First-principles data

* NbV2In [Ama2], +0.75% biaxial strain in the (001) plane: PBE longest distance from Nb to its first shell of neighbours 3.117 Å, strain normal to the (001) plane -0.900 %
* AgLi2F3 [I4/mmm]: r2SCAN calculated smallest direct gap 2.988 eV
* In2Ga5P7 [R3m], +4.5% strain along [1-100], no Poisson relaxation: GFN1-xTB (tight binding) energy relative to the unstrained cell 16.54 meV/atom, uniaxial stress, positive in tension 4.879 GPa
* trizinc diantimonide [Pn-3m], at 1.5 GPa: r2SCAN volume 24.1 Å³ per atom
* wurtzite GaN [P63mc], -1% biaxial strain in the (0001) plane: PBE0@PBE calculated band gap 3.93 eV [lab value: unstrained GaN (wurtzite, P63mc): band gap = 3.4 eV (optical)]
* TiSnSe4, sheet: PBEsol work function 5.75 eV
* LiAuTe [Fddd]: MACE-MPA-0 (machine-learned potential) shear modulus (Hill average) 7.12 GPa, Young's modulus (Hill average) 19.59 GPa, Poisson's ratio (Hill average) 0.376, longitudinal speed of sound in a polycrystal 2.287 km/s, transverse speed of sound in a polycrystal 1.020 km/s, elastic Debye temperature 114.5 K
* Co3NiSiGe [Pm], +1.5% biaxial strain in the (010) plane: PBE lattice constant a 5.073 Å, lattice constant b 3.704 Å, lattice constant c 7.289 Å, density 8.153 g/cm³, mean distance to the nearest neighbour 2.347 Å, shortest distance from Si to its first shell of neighbours 2.306 Å
* ordered Sn0.2Si0.8C [I-4]: PBEsol static dielectric constant 11.4
* ordered In0.375Ga0.625Se0.75S0.25 [P3m1], +2% equibiaxial strain in (0001), other strain components zero: rev-vdW-DF2 energy relative to the unstrained cell 5.927 meV/atom, mean in-plane stress, positive in tension 1.866 GPa
* MoIr [R-3m]: r2SCAN density of states within about 0.2 eV of the Fermi level 0.758 states/eV per atom, mean Fermi velocity 6.623 10⁵ m/s, energy relative to the P-3m1 structure -233.2 meV/atom
* LiCuIn2Se4 [I-4], (001)-plane biaxial strain: -1.2%: PBE lattice constant a 5.857 Å, lattice constant c 12.06 Å, density 4.942 g/cm³, mean distance to the nearest neighbour 2.502 Å, shortest distance from Se to its first shell of neighbours 2.440 Å, longest distance from Se to its first shell of neighbours 2.640 Å
* MgCoTi4O8 [F-43m]: MACE-MPA-0 (machine-learned potential) shear modulus (Hill average) 47.16 GPa, Young's modulus (Hill average) 130.2 GPa, elastic constant C11 236.3 GPa, elastic constant C12 153.0 GPa, elastic constant C44 51.21 GPa, Poisson's ratio (Hill average) 0.380
* chalcopyrite magnesium silicon phosphide: RPBE calculated band gap 1.45 eV [lab value: band gap = 2.03 eV (chalcopyrite, 298 K, pseudodirect, E perpendicular to c, photoconductivity)]
* ordered MoSe0.5S1.5, sheet, -1.6% uniaxial strain along the shortest lattice vector: PW91 hole mass (harmonic mean over directions) 0.617 m_e
* elemental silver [Fm-3m]: PBE volume 17.8 Å³ per atom [lab value: volume = 17.05 Å³/atom (293 K, diffraction)]
* SnZnO2 [P4mm], at 1.5 GPa: mBJ (remark: doubtful) hole mass (harmonic mean over directions) 0.833 m_e
* ordered Hf0.5Zr0.5Ge0.5Si0.5O4 [I-4]: r2SCAN calculated smallest direct gap 4.769 eV
* ZrPt2NiGe4 [Pm]: PBEsol volume 16.5 Å³ per atom
* InGa5P5As [P3m1]: r2SCAN (remark: doubtful) mean electronic relative permittivity 10.09
* lithium calcium aluminum fluoride [P-31c]: LDA+U volume 11.0 Å³ per atom [lab value: volume = 11.63 Å³/atom (diffraction)]
* FeB-type titanium monosilicide [Pnma]: PBEsol longest distance from Si to its first shell of neighbours 2.742 Å
* Fe3TlTe3 [P63/m]: r2SCAN density of states within about 0.4 eV of the Fermi level 0.687 states/eV per atom, spin polarisation near the Fermi level 1.19 %, largest spin moment on one atom 2.545 μB
* MoSeTe, sheet, strained +2% along both in-plane axes: Stillinger-Weber (force field) lowest optical phonon at the zone centre (negative if imaginary) 136.4 cm⁻¹
* PrCoMnSi2 [I-4m2]: PBEsol formation energy -0.64 eV per atom
* TiAlB4 [Pmmm]: PET-OMat-S (machine-learned potential) formation energy -0.51 eV per atom
* Ti3TaSi4 [Pmmm]: SCAN density of states within about 0.2 eV of the Fermi level 0.525 states/eV per atom
* TlI-type tin(II) sulfide: LDA formation energy -0.50 eV per atom [lab value: SnS (Pnma): formation enthalpy = -100 kJ/mol (298 K)]
* ScCdInO4 [R3m], at 10 GPa: SevenNet-0 (machine-learned potential) volume 13.3 Å³ per atom
* CaTi2Mn2O9 [Pmmn]: PBE+U volume 12.5 Å³ per atom
* Nb2CN [R-3m], (10-10)-plane biaxial strain: +0.75%: PET-OMat-S (machine-learned potential) volume 11.4 Å³ per atom
* YSc5N6 [C2/m]: PBE calculated band gap 0.00 eV